Cs2SnCdI6 in P4/m was studied in HSE06@PBE, where its calculated electronic band gap equals 1.16 eV.
Within PET-OMAD-S+D3(BJ) (machine-learned potential), BiSbI in Cm is found to have a wavenumber of the lowest-lying optical phonon at the Brillouin zone centre (negative if imaginary) of 23.80 cm^-1.
Within MACE-MPA-0 (machine-learned potential), InGaAsSb in P222_1 is found to have an atomic volume of 29.8 Å^3/atom.
rock salt scandium monosulphide in Fm-3m was studied in MACE-MPA-0 (machine-learned potential), where its atomic volume equals 17.6 Å^3/atom. Experiment gives it a volume of 17.23 Å³/atom (diffraction).
Within PW91, Au2Ge2Se5 in P-3m1 (remark: doubtful) is found to have a N(E) within ~0.2 eV of E_F of 0.470 states/eV per atom.
VRhO3 in R3c was studied in r2SCAN, where its net magnetization equals 0.40 μ_B/atom.
Within SevenNet-0 (machine-learned potential), Ge3N2P2 in Pm (remark: without LO-TO splitting) is found to have a highest optical phonon frequency at Γ of 633 cm^-1.
Mo2SSe2Te in P3m1 (+4.5% shear strain between [11-20] and [0001]) was studied in LDA, where its calculated minimum direct band gap equals 0.888 eV.
Within SevenNet-l3i5 (machine-learned potential), Pb3In2O6 in I4/mmm is found to have a formation energy per atom of -1.13 eV per atom.
elpasolite Na2LiAlH6 (+2% uniaxial strain along [110], other dimensions held) was studied in PBEsol, where its wavenumber of the lowest-lying optical phonon at the Brillouin zone centre (negative if imaginary) equals -299.8 cm^-1, its direction-averaged optical dielectric constant equals 3.755 and its static refractive index n(0) averaged over directions equals 1.938.
Within HSE06@PBE, BaSb2O6 (barium metaantimonate) in P-31m is found to have a calculated electronic band gap of 4.72 eV.
PtCo2Ni in P3m1 (-1.6% uniaxial strain along [1-100]) was studied in PW91, where its atomic volume equals 12.3 Å^3/atom.
BaCaF4 in R-3m (+0.75% biaxial strain in the (11-20) plane) was studied in PBEsol, where its calculated minimum direct band gap equals 6.620 eV.
Within revPBE, LiCuIn2 in F-43m is found to have an atomic volume of 19.9 Å^3/atom.
TiW4 in C2/m was studied in PBEsol, where its formation energy per atom equals -0.08 eV per atom.
Within PET-OMat-S+D3(BJ) (machine-learned potential), WMoO4 in Cm (at 1.5 GPa) is found to have an atomic volume of 11.4 Å^3/atom.
SrV2Ru2O9 in Cmc21 was studied in PBE+U, where its net magnetization equals 0.03 μ_B/atom.
ZrPtGe in F-43m was studied in PBEsol, where its calculated minimum direct band gap equals 1.872 eV.
Within PBE, GdCo2Si2 in I4/mmm (-2.4% uniaxial strain along [001]) is found to have a net magnetization of 1.43 μ_B/atom.
Within WC, Hf5Si3 in P6_3/mcm is found to have a calculated electronic band gap of 0.00 eV.
Ru2Co3Ni3 in P4mm was studied in PBE, where its density ρ equals 9.807 g/cc, its mean nearest-neighbour distance equals 2.537 angstrom, its a-axis length equals 3.603 angstrom, its c-axis lattice parameter equals 7.238 angstrom and its mean distance between the ruthenium site and the 12 closest atoms equals 2.552 angstrom.
Ga3AlN4 in R-3m (+1.5% biaxial strain in the (0001) plane) was studied in rVV10, where its calculated electronic band gap equals 0.76 eV. In experiments on Al0.25Ga0.75N (alloy, amorphous), the optical gap is 4.1 eV (film, from transmission cutoff near 300 nm, UV-visible transmission).
WCrAl8 in C2/m was studied in PET-OMat-S (machine-learned potential), where its formation energy per atom equals -0.11 eV per atom.
Within PBE0@PBE, Rb2K3Cl5 in C2/m (+2% biaxial strain in the (001) plane, other dimensions held) is found to have a calculated minimum direct band gap of 7.210 eV.